Calculated properties

GGA-PBEsol gives stannite Cu2CdSiTe4 (I-42m) (-1% uniaxial strain along [100]) a volume of 27.2 Å³ per atom. r²SCAN gives GaNbO4 (gallium orthoniobate) (I-4) a volume of 24.9 Å³ per atom. When GaNbO4 (C2) is measured, the volume is 12.59 Å³/atom (diffraction). r²SCAN predicts that silver indium gallium oxide (Ag2InGaO4) (Pmma) has a volume of 13.3 Å³ per atom. GGA-PBEsol gives TaIrSi (F-43m) a volume of 17.1 Å³ per atom. Measurements on TaIrSi (Pnma) find a volume of 14.64 Å³/atom (diffraction). rMS-RPBEl gives 3R-silver indium oxide (+1.2% uniaxial strain along [1-100]) a volume of 15.3 Å³ per atom. Measurements on unstrained AgInO2 (R-3m) find a volume of 14.63 Å³/atom (diffraction). GGA-PBEsol predicts that Rb2Cd2F4BrCl (I4mm) (at 0.5 GPa) has a volume of 22.9 Å³ per atom. GGA-PBEsol predicts that strontium gold arsenide (SrAuAs) (P-6m2) has a volume of 24.1 Å³ per atom. r²SCAN gives lithium rubidium mercury telluride (LiRbHgTe) (F-43m) a volume of 32.3 Å³ per atom. MACE-MPA-0 (machine-learned potential) gives ZrWV4 (F-43m) a volume of 15.3 Å³ per atom. HSE predicts that Y3Zn2Ga (P4/mmm) has a volume of 23.0 Å³ per atom. r²SCAN predicts that BaSrAl4S4Se4 (C222) (at 6 GPa) has a volume of 23.3 Å³ per atom. rMS-RPBEl predicts that Mg3HgO4 (P4/mmm) has a volume of 11.5 Å³ per atom. MS-PBEl gives RbNbO3 (rubidium niobate) (R3m) a volume of 14.4 Å³ per atom. Experiment gives RbNbO3 (P-1) a volume of 17.24 Å³/atom (diffraction). GGA-PBEsol predicts that Hf4Ta2Nb2SiGe3 (C2) (remark: doubtful: it relaxed to a cell whose proportions differ from the given one's by over 8%) has a volume of 17.7 Å³ per atom. MS-B86bl gives In2TeN (P4/mmm) a volume of 22.5 Å³ per atom. BEEF-vdW predicts that scheelite-type LuVO4 (I41/a) has a volume of 11.8 Å³ per atom. Experiment gives LuVO4 (I41/amd) a volume of 12.80 Å³/atom (298 K, diffraction). r²SCAN gives intermetallic NbNi2 (Immm) a volume of 12.8 Å³ per atom. r2SCAN+SOC predicts that RbAgAsCl6 (C2) has a volume of 31.3 Å³ per atom. r²SCAN gives silver yttrium gallium selenide (Ag2YGaSe4) (I-4) a volume of 27.6 Å³ per atom. GFN1-xTB (tight binding) gives wurtzite gallium monoarsenide (P63mc) (+3% biaxial strain in the (11-20) plane) a volume of 25.1 Å³ per atom. In experiments on unstrained GaAs (F-43m), the volume is 22.59 Å³/atom (diffraction). SevenNet-0+D3(BJ) (machine-learned potential) gives BaTiP2O8 (P-3m1) a volume of 14.2 Å³ per atom. HSE predicts that Rb2PdF3Cl (Amm2) has a volume of 23.5 Å³ per atom. PET-OMAD-S (machine-learned potential) predicts that titanium vanadium carbide (Ti2V3C4) (C2/m) (at 4 GPa) has a volume of 9.9 Å³ per atom. GGA-PBEsol gives intermetallic Au7Cu (Fm-3m) a volume of 16.4 Å³ per atom. r2SCAN+SOC gives Cd5ZnS2Te4 (P3m1) a volume of 30.6 Å³ per atom. MACE-MPA-0 (machine-learned potential) predicts that Ag2CdGeTe4 (I-42m) has a volume of 33.5 Å³ per atom. HSEsol predicts that intermetallic Ta3Nb4 (I4/mmm) has a volume of 17.5 Å³ per atom. GGA-PBEsol gives intermetallic Au5Ag (P4/mmm) a volume of 16.9 Å³ per atom. PET-OMat-S (machine-learned potential) gives K4H2ClBr (P2/m) (-1.5% biaxial strain in the (001) plane) a volume of 28.9 Å³ per atom. GGA-PBEsol gives LiCuInAlTe4 (I-4) a volume of 29.3 Å³ per atom. r²SCAN gives scandium cobalt boride (ScCo3B2) (P6/mmm) a volume of 10.0 Å³ per atom. In the lab, ScCo3B2 (P6/mmm) shows a volume of 10.23 Å³/atom (diffraction). GGA-PBEsol gives intermetallic Au3Pd (Fmmm) a volume of 16.3 Å³ per atom.